Calculated properties

At the PBEsol level, a (100)-oriented emplectite CuBiS<sub>2</sub> surface (6.2 Å film) shows an average distance from each atom to its closest neighbor of 2.359 Å, a slab thickness between the outermost nuclei of 3.796 Å and a minimum atomic pair distance r<sub>min</sub> of 2.271 Å.
According to PBE, ZrNiSi2 in Pmn21 has a density of electronic states g(E) within roughly 0.2 eV on either side of the Fermi level of 0.303 states/eV per atom.
At the PBEsol level, a (110)-oriented Ti<sub>2</sub>ZnSn surface in Pmmm (11.8 Å film) shows a density of electronic states g(E) within roughly 0.2 eV on either side of the Fermi level of 1.057 states/eV per atom.
According to PBEsol, the (100) surface of NaAlGe in P4/nmm (6.2 Å film) has a γ<sub>surf</sub> of 0.69 J/m^2.
According to PBEsol, ordered Ge<sub>1.5</sub>Sn<sub>1.5</sub>N<sub>4</sub> in C2 has a volume per atom of 12.9 Å³/atom.
According to PBE, a cadmium substitutional on aluminum (Cd<sub>Al</sub>) in AlN in F-43m (1 in 27) has an a of 4.431 Å, a mean distance between the dopant and its 4 nearest neighbours of 2.168 Å and a ΔV<sub>atom</sub>/V<sub>atom</sub> of 1.700 %.
According to PBEsol, a (110)-oriented B19 TiAu surface in Pmma (7.3 Å film) has a net magnetic moment μ of 0.42 μB/atom.
According to BLYP, MgZn<sub>4</sub>SSe<sub>4</sub> in R3m has an effective mass of electrons of 0.13 m_e.
At the r2SCAN level, Hg substituting for In (12-fold site) in LaRhIn5 in P4/mmm (1 in 20) shows a density of electronic states g(E) within roughly 0.4 eV on either side of the Fermi level of 0.338 states/eV per atom.
According to PBEsol, a (001)-oriented rutile TiO<sub>2</sub> surface (4.4 Å film) has an ionization potential (IP) of 5.39 eV. As measured, it has an ionisation energy of 7.57 eV (single crystal, (001) face, UPS work function plus XPS valence-band edge).
According to LDA, Janus PtSSe in P3m1 has an average Fermi velocity of 4.149 10⁵ m/s.
At the PBE level, ordered PdTe<sub>0.5</sub>Se<sub>1.5</sub> in P2<sub>1</sub> shows a density of electronic states g(E) within roughly 0.4 eV on either side of the Fermi level of 0.568 states/eV per atom.
According to PBEsol, F substituting for O (next to 3 Cd and 3 Zn) in MgCdZnO3 in P3m1 (1 in 12) has an a of 3.108 Å, a lattice constant c of 7.819 Å, a mean distance between the dopant and its 6 nearest neighbours of 2.335 Å and a ΔV<sub>atom</sub>/V<sub>atom</sub> of 2.080 %.
According to r2SCAN+D3(BJ), Mg2Bi3SbO12 in Cmm2 has a heat of formation of -1.57 eV/atom.
At the LDA level, a (010)-oriented TiMoCo surface in Ima2 (11.7 Å film) shows a calculated band-gap energy of 0.00 eV.
At the PBE level, a neutral vacancy on the oxygen sublattice (V<sub>O</sub>) (site 4 of 4) in HfSn<sub>3</sub>O<sub>8</sub> in P2/m (24-atom cell) shows an average nearest-neighbor outward relaxation at the defect site of 0.008 Å and a largest atomic shift in the host crystal of 0.153 Å.